Computed values

rVV10 gives gray As (remark: without LO-TO splitting) an ω_max(Γ) of 244 cm-1. Experimentally, As (R-3m) has a highest zone-centre phonon of 256 cm⁻¹ (at room temperature, by Raman spectroscopy, on a single crystal). PET-OMat-S (machine-learned potential) predicts that ScNb2Al4 [I4/mmm] (remark: without LO-TO splitting) has an ω_max(Γ) of 389 cm-1. rVV10 predicts that SbU [Pm-3m, #221] (remark: without LO-TO splitting) has an ω_max(Γ) of 114 cm-1. PBEsol predicts that double perovskite La2LiNbO6 (remark: without LO-TO splitting) has an ω_max(Γ) of 706 cm-1. SevenNet-0 (machine-learned potential) gives AlCo2Ru2Ti2Zn [P-4m2, #115] (remark: without LO-TO splitting) an ω_max(Γ) of 312 cm-1. PBEsol gives Al3GaP4 [Pmm2, #25] ((100) plane strained biaxially by +1.5%, remaining dimensions unchanged) (remark: without LO-TO splitting) an ω_max(Γ) of 424 cm-1. r2SCAN+D3(BJ) predicts that C26H10F4S4 [P21/c] (at 2 GPa) (remark: without LO-TO splitting) has an ω_max(Γ) of 3266 cm-1. PET-OMat-S (machine-learned potential) predicts that HgMgSeTe [R3m, #160] (remark: without LO-TO splitting) has an ω_max(Γ) of 274 cm-1. EAM (force field) gives Al6Co5Cu [Cmmm, #65] (remark: without LO-TO splitting) an ω_max(Γ) of 333 cm-1. MACE-MPA-0 (machine-learned potential) gives BaCdO8S2 [R-3, #148] (remark: without LO-TO splitting) an ω_max(Γ) of 1081 cm-1. MACE-MPA-0 (machine-learned potential) gives Np2Pt2Sn [P4/mbm, #127] (remark: without LO-TO splitting) an ω_max(Γ) of 126 cm-1. rev-vdW-DF2 predicts that InSbSe2Te [P3m1] (remark: without LO-TO splitting) has an ω_max(Γ) of 187 cm-1. HSE06 predicts that Y2CoCu [P4/mmm] (remark: not the ground state; doubtful; without LO-TO splitting) has an ω_max(Γ) of 166 cm-1. PET-OMat-S (machine-learned potential) gives Nb4Sn3 [I4/mmm, #139] (remark: without LO-TO splitting) an ω_max(Γ) of 211 cm-1. MACE-MPA-0 (machine-learned potential) predicts that GaO3Si [P-31m, #162] (remark: without LO-TO splitting) has an ω_max(Γ) of 762 cm-1. rVV10 predicts that C18H10Se4 [P-1, #2] (remark: without LO-TO splitting) has an ω_max(Γ) of 3122 cm-1.